| Formula | Space group | System | measured | Theory | Remark | Result |
|---|---|---|---|---|---|---|
| La2SnY | P4/mmm | Pb at the Sn position (Pb(Sn)), 12.5% Pb doping | - | hybrid DFT (HSE06) | - | DOS within ~0.4 eV of EF 0.985 states/eV per atom |
| Pb5S3Te2 | R-3m | - | - | DFT (PBEsol) | - | directional harmonic mean hole mass ⟨1/mh*⟩⁻¹ 0.117 mₑ; Voigt–Reuss–Hill shear modulus 29.86 GPa; modulus of elasticity (Hill average) 75.43 GPa; c11 91.34 GPa; c12 27.96 GPa |
| Hf3S2Se6Zr | - | neutral Hf vacancy (V(Hf)) (site 1 of 3) in a sheet, supercell of 36 atoms | - | DFT (PBEsol) | doubtful: the cell, or its vacuum, may be too small for this result | calculated largest gap near EF 0.822 eV; calculated energy gap between occupied and unoccupied states 0.000 eV |
| S10Sn3Zr2 | P-3m1 | neutral Sn vacancy (V(Sn)) (site 2 of 2), pure-element reservoirs, 45-atom supercell | - | r2SCAN+D3(BJ) | - | formation energy 3.62 eV |
| AgZnBi | C2/m | neutral Ag-on-Bi antisite, 24-atom cell | - | DFT (PBEsol) | - | DOS within ~0.4 eV of EF 0.327 states/eV per atom |
| CaF2 | Pnma | - | a = 6.018, b = 3.614, c = 7.023 Å (single crystal, single-crystal X-ray diffraction, on the paper's own axes) | hybrid DFT (HSE06) | - | unit-cell parameter a 5.961 Å; cell length b 3.607 Å; lattice parameter c 7.013 Å |
| Hf5Pt3 | I4/mcm | - | - | DFT (r2SCAN) | - | unit-cell parameter a 6.786 Å; lattice parameter c 13.68 Å |
| HLa2LiO3 | Immm | (0 1 0) slab, film 7.5 angstroms in thickness | - | N12-SX | - | EA 1.14 eV |
| Cs2NaTiBr6 | - | (110) film, about 8 Å thick, with I for the outermost Br | - | DFT (PBEsol) | - | mean nearest-neighbor separation 2.858 Å; vertical distance between the top and bottom atoms 7.717 Å; nearest-neighbour distance from a substitution site to the rest of the slab 2.673 Å |
| O4SiTi | P6_3mc | neutral interstitial Cu (Cu(i)), pure-element reservoirs, 36-atom supercell | - | hybrid DFT (HSE06) | doubtful: it includes the strain energy of another functional's geometry | formation energy 3.14 eV |
| CaCuLaTe3 | P2_1/m | (0 1 0) slab, film 8.6 angstroms in thickness | - | HSE03 | - | valence band maximum below the vacuum level 5.08 eV |
| Sc2NO | C2/c | (110) surface, 9.5 Å film | - | DFT (LDA) | - | calculated energy band gap 0.00 eV |
| two-layer pseudowollastonite (CaO3Si) | C2/c | - | - | DD-r2SCANH | - | calculated largest gap near EF 8.658 eV; calculated energy gap between occupied and unoccupied states 8.658 eV |
| Cu4Si | I4/m | - | - | DFT (PBEsol) | - | atomic volume 11.6 Å³/atom |
| Ag2Al3La | P6/mmm | neutral Al-on-Ag antisite (Al(Ag)), pure-element reservoirs, 36-atom supercell | - | BLYP | doubtful: it includes the strain energy of another functional's geometry | formation energy 0.43 eV |
| Sr2MgPd4Sb3 | P-4m2 | - | - | PET-MAD-S 1.6 (machine-learned potential) | doubtful: the cell is unstable against strain in DFT | compression modulus 77 GPa |
| AgAl2AuCu2Mn2 | P-4m2 | - | - | PET-OMat-S (machine-learned potential) | - | atomic volume 14.7 Å³/atom |
| EuFe2Si2 | I4/mmm | - | - | DFT (PBEsol) | doubtful | mass density 7.057 g/cm3; mean nearest-neighbor separation 2.420 Å; mean separation ⟨d⟩ between europium and its 16 closest neighbors 3.105 Å |
| cubic CeO2 | - | (3 1 1) slab, film 9.8 angstroms in thickness | CeO2 (Fm-3m): ionisation energy = 8.1 eV (film, (100) face, photoelectron spectroscopy) | HISS | - | valence band maximum below the vacuum level 6.65 eV |
| BiIn2Ni2 | P3m1 | Pb at the Bi position (Pb(Bi)), site fraction 1/6 | - | DFT (PBEsol) | - | substitution energy -0.06 eV |
| N4Y3Zr2 | P-3m1 | W at the Zr position (W(Zr)), site fraction 1/8 | - | MACE-MPA-0 (machine-learned potential) | - | substitution energy 3.42 eV |
| cubic Laves phase YCo2 | Fd-3m | Zr substituting for Y, 1 in 8 | - | SOGGA11 | - | substitution energy -0.21 eV |
| GeSb4Zn3 | I-42m | neutral Sb-on-Zn antisite (Sb(Zn)) (site 1 of 2), supercell of 32 atoms | - | hybrid DFT (HSE06) | - | DOS within ~0.4 eV of EF 0.329 states/eV per atom |
| NiSi2 | Fm-3m | (3 1 1) slab, film 9.8 angstroms in thickness | NiSi2 (Fm-3m): work function = 5.03 eV | r2SCAN+rVV10 | - | work function φ 5.10 eV |